DFT results

Pt48B25N20 (P-4, No. 81) by DFT (r2SCAN) → volume per atom 11.1 Å3/atom
MgTi3O4 (magnesium titanium oxide) (C2/m, No. 12) by r²SCAN+U → volume per atom 10.8 Å3/atom
Ba2PdMoTe4 (barium palladium molybdenum telluride) (P-1, No. 2) by DFT (r2SCAN) → volume per atom 33.4 Å3/atom
IrZnGa2 (P42/mnm) by DFT (r2SCAN) → volume per atom 17.6 Å3/atom
Mn3As4 (C2/m) by DFT (r2SCAN) → volume per atom 18.1 Å3/atom
CoSiTe4 (P2_1, No. 4) by r²SCAN+rVV10 → volume per atom 24.6 Å3/atom
YMnInO5 (C2/m) by r²SCAN+U → volume per atom 12.4 Å3/atom
cubic dilithium sulfide by DFT (r2SCAN) → volume per atom 15.4 Å3/atom; vs measured: volume 15.62 Å³/atom (diffraction)